First-principles data

Compound; Symmetry; System; Method; Remark; Electron affinity χ [eV]; lab value
rhombohedral ordered AlAs0.5Sb0.5; R3m, no. 160; (11-20) surface, 10.6-Å-thick slab; PBE0@PBE; -; 3.9; -
α-GeSe; -; free-standing 2D crystal, thickness 1 layer; DFT-PBE; -; 3.3; GeSe (Pnma): electron affinity 4.27 eV (ionisation energy less the band gap)
InGaSSe; -; Ge substituting for Ga in a sheet, 1 in 9; DFT-HSE06; doubtful: the k-mesh, or the interpolation on it, may be too coarse; 4.8; -
ordered In0.5Ga0.5N; -; thin (11-20)-oriented layer, ~8 Å thick, indexed on the ordered crystal's axes, outermost In replaced by Al; DFT-PBEsol; -; 4.3; -
orthorhombic Ga3As2Sb; Imm2, no. 44; (010) surface, 18.8-Å-thick slab; DFT (LDA); -; 4.4; -
3C-AlN; -; (110) surface, 9.3-Å-thick slab; LAK; -; 2.7; AlN (P63mc): electron affinity 1.9 eV
tetragonal BiCuOTe; P4/nmm, no. 129; (100) surface, 8.0-Å-thick slab; DFT-PBEsol; -; 3.7; -
trigonal Sc2Ge2S5; P-3m1, no. 164; free-standing 2D crystal, thickness 1 layer; DFT-r2SCAN; -; 5.0; -
B2 KCl; -; (110) surface, 13.2-Å-thick slab; DFT-PBEsol; -; 1.2; KCl (Fm-3m): electron affinity 0.38 eV (single crystal, additively coloured crystal with K colloids, 300-450 C, assuming metal work function 2.2 eV, electronic conductivity temperature dependence)
InTlS2-II; -; (11-20) surface, 5.8-Å-thick slab; DFT (LDA); -; 4.3; -
rhombohedral SnPbSe2; R-3m, no. 166; (11-20) surface, 17.3-Å-thick slab; DFT-HSE06; -; 3.7; -
CrCl3; -; sheet; DFT-PBE; -; 4.9; -
WMoTe4; Cm; sheet, 2 layers; revTPSS; doubtful; 3.9; -
ZrGeO4; I41/a; (001) surface, 5.3 Å film; HSE06@PBE; -; 3.1; -
3R-WS2; R3m, no. 160; free-standing 2D crystal, N = 3 layers; PBE+D3(BJ); doubtful; 3.9; -
orthorhombic HfSiO4; Cmmm, no. 65; (010) surface, 9.8-Å-thick slab; DFT-PBEsol; -; 5.6; -
monoclinic B3N2P; Cm, no. 8; (010) surface, 6.7-Å-thick slab; PBE+D3(BJ); -; 5.4; -
rhombohedral AlScO3; R3c, no. 161; (11-20) surface, 5.1-Å-thick slab; DFT-PBEsol; -; 2.9; -
alpha-Ga2O3; -; (0001) surface, 6.7-Å-thick slab; rev-vdW-DF2; -; 4.3; Ga2O3 (β): electron affinity 4 eV (bulk)
trigonal ordered Hg0.5Cd0.5Se; P3m1, no. 156; (11-20) surface, 6.6-Å-thick slab; HSEsol; -; 4.3; -
BeZn2S2Se; P3m1; (11-20) surface, 5.6 Å film; WC; -; 3.6; -
CuInSSe; P3m1; (11-20) surface, 4.0 Å film; DFT-PBE; -; 4.0; -
SiSe2; -; free-standing 2D crystal; DFT-PBE; -; 3.3; -
low cristobalite (SiO2); -; (001) surface, 5.3-Å-thick slab; DFT-HSE06; -; 3.8; SiO2 (amorphous): electron affinity 0.9 eV (298 K)
monoclinic Pb3Se2Te; P2_1/m, no. 11; (010) surface, 4.4-Å-thick slab; DFT-PBEsol; -; 3.4; -
Janus PtSSe; -; free-standing 2D crystal, N = 2 layers; DFT-r2SCAN; doubtful; 5.5; -
KO4Cl; Pnma; (001) surface, 7.4 Å film; DFT-PBE; -; 2.0; -
AlGaInAs3; -; thin (11-20)-oriented layer, ~8 Å thick, indexed on the ordered crystal's axes, outermost As replaced by P; HSE06@PBE; -; 3.8; -
Ge3Si; P3m1; (11-20) surface, 11.9 Å film, hydrogen-capped; LAK; -; 3.2; -
rhombohedral ordered AlP0.6As0.4; R3m, no. 160; (11-20) surface, 5.9-Å-thick slab; HSE03; -; 5.0; -
rhombohedral ordered Cd0.5Zn0.5Se0.5Te0.5; R3m, no. 160; (11-20) surface, 10.9-Å-thick slab; DFT-r2SCAN; -; 4.0; -
thenardite (Na2SO4); -; (001) surface, 6.2-Å-thick slab; DFT (LDA); -; 2.8; -